Calculated properties

compound & symmetry & system & functional & volume [Å^3/atom] & expt. \\
\hline
A15 Nb$_{3}$Sn & Pm-3n & - & DFT (PBEsol) & 18.2 & volume 18.49 Å³/atom (diffraction) \\
Zr$_{2}$NbCN$_{2}$ & I4mm & - & DFT (PBEsol) & 11.6 & - \\
SiSn & P-6m2 & -2.4% biaxial strain in the (0001) plane & DFT (r2SCAN) & 26.0 & - \\
half-Heusler TaRuSb & - & - & TPSS & 19.4 & - \\
α-Zr & P6$_{3}$/mmc & at a pressure of 4 GPa & optB86b-vdW & 22.0 & Zr (P63/mmc) at ambient pressure: volume 23.28 Å³/atom (diffraction) \\
phi-AgIn$_{2}$ & I4/mcm & +1% isotropic strain within the (001) plane & AM05 & 22.0 & unstrained AgIn2 (I4/mcm): volume 22.17 Å³/atom (diffraction) \\
Cu$_{2}$AgSn & P-6m2 & - & PET-OMat-S (machine-learned potential) & 18.3 & - \\
cubic BAs & - & - & PET-OMAD-S (machine-learned potential) & 13.6 & volume 13.63 Å³/atom (diffraction) \\